Computed values

PBEsol gives Pd$_4$Nb$_5$As$_4$ [I4/m] a formation energy of -0.57 eV per atom. r2SCAN predicts that Sc$_3$SiTe$_2$ [C2/m] has a formation energy of -1.20 eV per atom. r2SCAN predicts that IrCaSi$_2$ [Cmcm] has a formation energy of -0.80 eV per atom. r2SCAN predicts that CaAl4O7 [C2/c] has a formation energy of -3.32 eV per atom. Measurements on CaAl4O7 (C2/c) find a formation enthalpy of -4025.8 kJ/mol (298 K). optB86b-vdW gives ThTbC [R3m] a formation energy of -0.29 eV per atom. r2SCAN predicts that Co2ZnGe [Fm-3m] has a formation energy of -0.03 eV per atom. r2SCAN predicts that Tl$_2$Te$_3$ [C2/c] has a formation energy of -0.23 eV per atom. Measurements on it find a formation enthalpy of -90.2 kJ/mol (at 298 K, by electromotive force measurements). r2SCAN predicts that NbThC$_2$ [R$\bar{3}$m] has a formation energy of -0.42 eV per atom. r²SCAN+rVV10 gives ZnHg$_2$TeSe$_2$ [Cmc2$_1$] a formation energy of -0.36 eV per atom. r2SCAN gives GaRh$_4$Fe$_3$ [P4/mmm] a formation energy of -0.39 eV per atom. r²SCAN+rVV10 gives InBa$_3$As$_3$ [Pnma] a formation energy of -1.23 eV per atom. r²SCAN+rVV10 gives In$_2$BaTe$_2$S$_2$ [Cccm] a formation energy of -1.10 eV per atom. r2SCAN predicts that Zn$_2$Tb$_3$Nd [P4/mmm] has a formation energy of -0.26 eV per atom. r2SCAN predicts that CoMnGe [P6$_3$mc] has a formation energy of -0.18 eV per atom. r²SCAN+U predicts that V$_2$Bi$_4$O$_{11}$ [P2$_1$/c] has a formation energy of -1.86 eV per atom. r2SCAN predicts that Mg$_2$SrP$_2$ [P$\bar{3}$m1] has a formation energy of -1.16 eV per atom.